compound	space group	expt.	functional	result
Ba4OCl6	P63mc	-	r2SCAN+rVV10 and r2SCAN	strongest Raman line 190 cm-1; strongest Raman line percent of area 18; strongest Raman line efficiency 31 ×10⁻⁹ per cm per sr; total Raman efficiency 170 ×10⁻⁹ per cm per sr; mean electronic permittivity 3.00
AuK2Sb	Cmcm, no. 63	-	r2SCAN+rVV10 and r2SCAN	strongest Raman line 109 cm-1; strongest Raman line percent of area 32; strongest Raman line efficiency 2100 ×10⁻⁹ per cm per sr; total Raman efficiency 6400 ×10⁻⁹ per cm per sr; mean electronic permittivity 6.99
Sn3W(PO4)6	R3	-	r2SCAN meta-GGA	strongest Raman line 1165 cm-1; strongest Raman line percent of area 30; strongest Raman line efficiency 220 ×10⁻⁹ per cm per sr; total Raman efficiency 720 ×10⁻⁹ per cm per sr; mean electronic permittivity 2.94
Se2S	C2, no. 5	-	r2SCAN+rVV10 and r2SCAN	strongest Raman line 331 cm-1; strongest Raman line percent of area 29; strongest Raman line efficiency 7900 ×10⁻⁹ per cm per sr; total Raman efficiency 27000 ×10⁻⁹ per cm per sr; mean electronic permittivity 8.18
TiCu2Ag2S4	I-42m, no. 121	-	r2SCAN meta-GGA	strongest Raman line 397 cm-1; strongest Raman line percent of area 35; strongest Raman line efficiency 3700 ×10⁻⁹ per cm per sr; total Raman efficiency 10000 ×10⁻⁹ per cm per sr; mean electronic permittivity 7.33
Ta2SrBaO7	Immm, no. 71	-	r2SCAN meta-GGA	strongest Raman line 813 cm-1; strongest Raman line percent of area 20; strongest Raman line efficiency 180 ×10⁻⁹ per cm per sr; total Raman efficiency 880 ×10⁻⁹ per cm per sr; mean electronic permittivity 4.28
ZnIn2Se4	I-4	ZnIn2Se4 (I-4): electronic permittivity 6.84 (film, nanostructure, transmittance and reflectance)	r2SCAN+rVV10 and r2SCAN	strongest Raman line 136 cm-1; strongest Raman line percent of area 51; strongest Raman line efficiency 4300 ×10⁻⁹ per cm per sr; total Raman efficiency 8400 ×10⁻⁹ per cm per sr; mean electronic permittivity 6.87
AuLa4LiO8	Cmmm, no. 65	-	r2SCAN meta-GGA	strongest Raman line 612 cm-1; strongest Raman line percent of area 34; strongest Raman line efficiency 320 ×10⁻⁹ per cm per sr; total Raman efficiency 940 ×10⁻⁹ per cm per sr; mean electronic permittivity 4.50
Bi2Rh2NbY	Pmn21, no. 31	-	r2SCAN meta-GGA	strongest Raman line 228 cm-1; strongest Raman line percent of area 18; strongest Raman line efficiency 4200 ×10⁻⁹ per cm per sr; total Raman efficiency 23000 ×10⁻⁹ per cm per sr; mean electronic permittivity 19.26
magnesium nitride	Ia-3, no. 206	-	r2SCAN meta-GGA	strongest Raman line 384 cm-1; strongest Raman line percent of area 65; strongest Raman line efficiency 460 ×10⁻⁹ per cm per sr; total Raman efficiency 710 ×10⁻⁹ per cm per sr; mean electronic permittivity 4.87
germanium nitride	I-43d, no. 220	-	r2SCAN meta-GGA	strongest Raman line 234 cm-1; strongest Raman line percent of area 72; strongest Raman line efficiency 150 ×10⁻⁹ per cm per sr; total Raman efficiency 200 ×10⁻⁹ per cm per sr; mean electronic permittivity 5.31
SrTeSe2	Pm, no. 6	-	r2SCAN+rVV10 and r2SCAN	strongest Raman line 89 cm-1; strongest Raman line percent of area 18; strongest Raman line efficiency 57000 ×10⁻⁹ per cm per sr; total Raman efficiency 320000 ×10⁻⁹ per cm per sr; mean electronic permittivity 11.31
ordered RuAs1.5P0.5	Pm, no. 6	-	r2SCAN meta-GGA	strongest Raman line 210 cm-1; strongest Raman line percent of area 23; strongest Raman line efficiency 2500 ×10⁻⁹ per cm per sr; total Raman efficiency 11000 ×10⁻⁹ per cm per sr; mean electronic permittivity 19.30
Sr4Ba3O7	Immm, no. 71	-	r2SCAN meta-GGA	strongest Raman line 240 cm-1; strongest Raman line percent of area 32; strongest Raman line efficiency 9.1 ×10⁻⁹ per cm per sr; total Raman efficiency 28 ×10⁻⁹ per cm per sr; mean electronic permittivity 3.70
lutetium pyrosilicate	P43212, no. 96	-	r2SCAN meta-GGA	strongest Raman line 991 cm-1; strongest Raman line percent of area 10; strongest Raman line efficiency 12 ×10⁻⁹ per cm per sr; total Raman efficiency 120 ×10⁻⁹ per cm per sr; mean electronic permittivity 3.29
SrAs2O4	C2, no. 5	-	r2SCAN+rVV10 and r2SCAN	strongest Raman line 823 cm-1; strongest Raman line percent of area 18; strongest Raman line efficiency 120 ×10⁻⁹ per cm per sr; total Raman efficiency 650 ×10⁻⁹ per cm per sr; mean electronic permittivity 3.17
HgAsP	P3m1	-	r2SCAN+rVV10 and r2SCAN	strongest Raman line 340 cm-1; strongest Raman line percent of area 51; strongest Raman line efficiency 13000 ×10⁻⁹ per cm per sr; total Raman efficiency 25000 ×10⁻⁹ per cm per sr; mean electronic permittivity 13.65
C4H8ClLiO2	P212121, no. 19	-	r2SCAN+rVV10 and r2SCAN	strongest Raman line 3006 cm-1; strongest Raman line percent of area 14; strongest Raman line efficiency 56 ×10⁻⁹ per cm per sr; total Raman efficiency 400 ×10⁻⁹ per cm per sr; mean electronic permittivity 2.39
La2Zr2O7	Fd-3m	-	r2SCAN meta-GGA	strongest Raman line 293 cm-1; strongest Raman line percent of area 65; strongest Raman line efficiency 370 ×10⁻⁹ per cm per sr; total Raman efficiency 560 ×10⁻⁹ per cm per sr; mean electronic permittivity 4.46
ordered ZnSiSb0.5As1.5	C2, no. 5	-	r2SCAN meta-GGA	strongest Raman line 199 cm-1; strongest Raman line percent of area 21; strongest Raman line efficiency 2400 ×10⁻⁹ per cm per sr; total Raman efficiency 12000 ×10⁻⁹ per cm per sr; mean electronic permittivity 12.06
GaCuSeS	I212121, no. 24	-	r2SCAN meta-GGA	strongest Raman line 227 cm-1; strongest Raman line percent of area 37; strongest Raman line efficiency 5700 ×10⁻⁹ per cm per sr; total Raman efficiency 16000 ×10⁻⁹ per cm per sr; mean electronic permittivity 8.35
Ag2Al2Te3Se	C2	-	r2SCAN+rVV10 and r2SCAN	strongest Raman line 152 cm-1; strongest Raman line percent of area 31; strongest Raman line efficiency 1100 ×10⁻⁹ per cm per sr; total Raman efficiency 3700 ×10⁻⁹ per cm per sr; mean electronic permittivity 7.27
Al2Ba3P4	Pnma, no. 62	-	r2SCAN+rVV10 and r2SCAN	strongest Raman line 97 cm-1; strongest Raman line percent of area 13; strongest Raman line efficiency 460 ×10⁻⁹ per cm per sr; total Raman efficiency 3600 ×10⁻⁹ per cm per sr; mean electronic permittivity 7.83
Sn3Ti2O10	Cmm2, no. 35	-	r2SCAN meta-GGA	strongest Raman line 428 cm-1; strongest Raman line percent of area 19; strongest Raman line efficiency 140 ×10⁻⁹ per cm per sr; total Raman efficiency 780 ×10⁻⁹ per cm per sr; mean electronic permittivity 5.03
Cd2MgS3	Imm2, no. 44	-	r2SCAN meta-GGA	strongest Raman line 88 cm-1; strongest Raman line percent of area 34; strongest Raman line efficiency 96 ×10⁻⁹ per cm per sr; total Raman efficiency 280 ×10⁻⁹ per cm per sr; mean electronic permittivity 4.79
Al4Sc2Sr6O15	C2, no. 5	-	r2SCAN meta-GGA	strongest Raman line 685 cm-1; strongest Raman line percent of area 8; strongest Raman line efficiency 8.6 ×10⁻⁹ per cm per sr; total Raman efficiency 110 ×10⁻⁹ per cm per sr; mean electronic permittivity 3.38
Rb2Hg2PdCl8	C2/m	-	r2SCAN+rVV10 and r2SCAN	strongest Raman line 278 cm-1; strongest Raman line percent of area 35; strongest Raman line efficiency 620 ×10⁻⁹ per cm per sr; total Raman efficiency 1800 ×10⁻⁹ per cm per sr; mean electronic permittivity 3.38
ordered MgSe0.5S0.5	P3m1, no. 156	-	r2SCAN meta-GGA	strongest Raman line 280 cm-1; strongest Raman line percent of area 45; strongest Raman line efficiency 31 ×10⁻⁹ per cm per sr; total Raman efficiency 68 ×10⁻⁹ per cm per sr; mean electronic permittivity 4.01
L21 ZnNi2Ge	-	-	r2SCAN meta-GGA	strongest Raman line 148 cm-1
InMnCu2	Fm-3m, no. 225	-	r2SCAN meta-GGA	strongest Raman line 130 cm-1
Cs2LiNbS4	P-1	-	r2SCAN+rVV10 and r2SCAN	strongest Raman line 430 cm-1; strongest Raman line percent of area 16; strongest Raman line efficiency 250 ×10⁻⁹ per cm per sr; total Raman efficiency 1600 ×10⁻⁹ per cm per sr; mean electronic permittivity 3.80
BiAgF4	P4/mmm, no. 123	-	r2SCAN meta-GGA	strongest Raman line 372 cm-1; strongest Raman line percent of area 74; strongest Raman line efficiency 150 ×10⁻⁹ per cm per sr; total Raman efficiency 210 ×10⁻⁹ per cm per sr; mean electronic permittivity 3.14